First-principles data

Crystal, Symmetry, Case, Method, Remark, Result, lab value
Mg2PtZn, P63/mmc, -, r2SCAN-L, -, volume 17.7 Å3/atom, -
Ag2ZnSiS4, Pc, -1.5% biaxial strain in the (010) plane, DD-r2SCANH+SOC, -, calculated direct band gap 3.579 eV, "unstrained Ag2ZnSiS4 (monoclinic, Pc): band gap = 3.28 eV (direct)"
MgBiSbF12, P1, -, HSE06+D3(BJ), -, calculated band gap 5.25 eV, -
Au5Ag, Cmmm, -, PET-OMAD-S (machine-learned potential), without LO-TO splitting, maximum zone-center phonon frequency (no LO-TO splitting) 150 cm⁻¹, -
MnP-type PtGe, Pnma, -, vdW-DF2, -, volume 19.2 Å3/atom, volume = 16.14 Å³/atom (diffraction)
Ta4CP2N, P-3m1, -, HSE06, doubtful: it includes the strain energy of another functional's geometry, E_form -0.85 eV per atom, -
In2Al2N3P, P3m1, -, SevenNet-l3i5 (machine-learned potential), -, wavenumber of the lowest-lying optical phonon at the Brillouin zone centre (negative if imaginary) 35.30 cm⁻¹, -
Mg3Y2Lu, P4/mmm, -, PBEsol, -, wavenumber of the lowest-lying optical phonon at the Brillouin zone centre (negative if imaginary) 76.87 cm⁻¹, -
Ti2ZnGe, P4/mmm, -, LDA, without LO-TO splitting, maximum zone-center phonon frequency (no LO-TO splitting) 337 cm⁻¹, -
BaZnGa2Si, I-4m2, -, r²SCAN, -, "DOS within ~0.2 eV of E_F 0.272 states/eV per atom; directionally averaged bare plasma frequency 3.873 eV; Drude ħω_p (ab-plane component) 4.395 eV; bare c-axis plasma frequency ω_p,c 2.523 eV; (ρλ)_avg over directions 22.35 10⁻¹⁶ Ω m²; ab-plane ρ × λ 17.73 10⁻¹⁶ Ω m²", -
HfO2, P42/nmc, "-3.6% biaxial strain in the (001) plane, other dimensions held", PBEsol, -, calculated direct band gap 4.627 eV, unstrained HfO2 (phase not stated): smallest direct gap = 5.9 eV
BiNbO4, C2, on the lattice of BiVO4, DD-r2SCANH, -, calculated direct band gap 5.767 eV; median optical transition energy E_med 9.486 eV, "unstrained BiNbO4 (P-1): band gap = 3.36 eV (powder, diffuse reflectance)"
SiH, R-3m, -, HSE06+D3, -, calculated band gap 2.87 eV, -
PbSnO3, R-3, on the lattice of CdSnO3, PBEsol, -, calculated direct band gap 2.231 eV, "unstrained PbSnO3 (Fd-3m): band gap = 2.8 eV (powder, UV-vis diffuse reflectance)"
ZrAgGe2, P4/nmm, -, HSE06, without LO-TO splitting, maximum zone-center phonon frequency (no LO-TO splitting) 224 cm⁻¹, -
CoNiGe4, R-3m, -, MACE-MPA-0 (machine-learned potential), -, modulus of rigidity (Hill average) 40.85 GPa; Young's modulus (Voigt–Reuss–Hill average) 110.4 GPa; elastic tensor component C11 175.3 GPa; elastic tensor component C12 96.82 GPa; elastic tensor component C13 98.20 GPa; elastic tensor component C33 179.5 GPa, -